Simulation summary

Formula; Symmetry; System; Theory; Mn²⁺ emission energy [eV]
Mg3Si4O10(O2); Cc; -; a hybrid's calculation of manganese's light (HSE06 ΔSCF on r2SCAN+U's structure, scaled to measurement); 1.47
CsTlMgSnO4; R3; -; a hybrid's calculation of manganese's light (HSE06 ΔSCF on r2SCAN+U's structure, scaled to measurement); 2.31
Mg3ZnN2F2; Imm2; -; a hybrid's calculation of manganese's light (HSE06 ΔSCF on r2SCAN+U's structure, scaled to measurement); 1.64
strontium fluoroberyllate; I4_1/a; -; a hybrid's calculation of manganese's light (HSE06 ΔSCF on r2SCAN+U's structure, scaled to measurement); 2.55
Ba2SrMgTa2O9; P-3m1; -; a hybrid's calculation of manganese's light (HSE06 ΔSCF on r2SCAN+U's structure, scaled to measurement); 1.69
rock-salt MgS; Fm-3m; -; a hybrid's calculation of manganese's light (HSE06 ΔSCF on r2SCAN+U's structure, scaled to measurement); 1.88
MgZnSiO4; Imma; ion: Mn2+, site: Mg; a hybrid's calculation of manganese's light (HSE06 ΔSCF on r2SCAN+U's structure, scaled to measurement); 1.39
strontium zinc oxide; Pnma; -; a hybrid's calculation of manganese's light (HSE06 ΔSCF on r2SCAN+U's structure, scaled to measurement); 2.14